Simulation summary

[r2SCAN+D3(BJ)] ordered GaTe₀.₅Se₀.₅ in P6₃mc, +0.8% biaxial strain in the (0001) plane: calculated electronic band gap = 0.8 eV [experiment: GaTe0.5Se0.5 (alloy, monoclinic, C2/m): band gap 1.8 eV (nanostructure, photoluminescence)]
[DFT-PBEsol] MoCu₅ in P-62m: mass density = 9.513 g cm⁻³, average nearest-neighbor distance ⟨d_NN⟩ = 2.550 angstrom, cell length a = 4.436 angstrom, cell length c = 4.237 angstrom, ⟨d⟩ from the Cu site to its 12 NNs = 2.571 angstrom
[DFT-r2SCAN] Co₇Ni₂Cu in P3m1: mean density of states in a window of roughly ±0.2 eV centred on E_F = 0.677 states/eV per atom, spin polarisation near the Fermi level = -61.50 %, largest local spin magnetic moment μ_spin = 1.887 μB
[mTASK] Bi₂Si₃O₉ in P6₃/m: calculated electronic band gap = 5.6 eV
[PBEsol+SOC] TiMn in P4/nmm: mean density of states in a window of roughly ±0.2 eV centred on E_F = 1.315 states/eV per atom
[DFT-r2SCAN] Ta₅Nb₄ in I4/mmm: mass density = 13.05 g cm⁻³, average nearest-neighbor distance ⟨d_NN⟩ = 2.848 angstrom, cell length a = 9.915 angstrom, cell length c = 3.304 angstrom, ⟨d⟩ from the Nb site to its 8 NNs = 2.856 angstrom
[DFT-PBEsol] InAl₄AsSb₄ in I-4, at 1 GPa: directionally averaged hole effective mass (harmonic mean) = 0.180 m₀, VRH shear modulus G = 28.78 GPa, Young's modulus E in the Hill approximation = 74.25 GPa, elastic modulus C11 = 91.13 GPa, elastic modulus C12 = 39.62 GPa
[r2SCAN+rVV10] ordered CuS₀.₂₅Te₀.₇₅ in P4mm: mean density of states in a window of roughly ±0.2 eV centred on E_F = 0.556 states/eV per atom
[DFT-PBEsol] Ca₃MnBi₂O₉ in P-3m1: mean density of states in a window of roughly ±0.4 eV centred on E_F = 0.091 states/eV per atom, spin polarisation near the Fermi level = 8.52 %, largest local spin magnetic moment μ_spin = 2.659 μB
[r2SCAN+SOC] Zr₁₀PdPt in C2/m: formation energy from the elements = -0.3 eV atom⁻¹
[PET-MAD-S 1.6 (machine-learned potential)] AuCd₄ in I4/mmm: formation energy from the elements = -0.1 eV atom⁻¹
[DFT-PBEsol] W6Mo3Cr3C7N5 in P1, +0.5% biaxial strain in the (001) plane: mean density of states in a window of roughly ±0.4 eV centred on E_F = 0.332 states/eV per atom, strain energy = 1.159 meV per atom, mean in-plane stress σ_∥ (positive = tensile) = 3.828 GPa
[PET-OMAD-S+D3(BJ) (machine-learned potential)] BiSeBr in P63mc: elastic modulus C44 = 15.84 GPa, Hill-averaged Poisson ratio = 0.290
[DFT-HSE06] Nb₃SnS₅Se₃ in P3m1, at 2 GPa: calculated electronic band gap = 0.0 eV
[SG4] V7Ir in I4/mmm: average volume per atom = 13 Å³/atom
[DFT-PBEsol] MoMnFeZn in F-43m, -4.5% biaxial strain in the (001) plane: calculated electronic band gap = 0.0 eV
[WC] TaNi2Al2Ge in I4/mmm: calculated electronic band gap = 0.0 eV
[DFT-r2SCAN] BaYLiSSe₂ in Cmcm, on the lattice of BaScLiSSe2: directionally averaged hole effective mass (harmonic mean) = 0.491 m₀
[PET-MAD-S 1.6+D3(BJ) (machine-learned potential)] Ba₃Ti₂O₇ in Imm2, -1% biaxial strain in the (010) plane: strain energy = 1.852 meV per atom, mean in-plane stress σ_∥ (positive = tensile) = -2.221 GPa
[DFT (LDA)] MgB₁₂, isolated sheet (remark: doubtful): mean density of states in a window of roughly ±0.2 eV centred on E_F = 0.527 states/eV per atom
[DFT (LDA)] W₂S in C2/m: calculated electronic band gap = 0.0 eV
[DFT-r2SCAN] KBiSn₂O₆ in R3, on the lattice of KBiTi2O6: optical absorption threshold at 10 per micron = 4.196 eV, optical reflectivity at a wavelength of 589 nm = 13.80 %, refractive index at 589 nm = 2.182, k (589 nm) = 0.000, refractive index at 193 nm = 2.157, k (193 nm) = 0.958
[DFT-r2SCAN] Ni2Si in Pnma: longest center-to-vertex distance in the Si coordination polyhedron = 2.696 angstrom
[DFT-HSE06] Pt5Ni in P4/mmm, spins alternating (110) planes (remark: doubtful): magnetization M = 0.0 μ_B/atom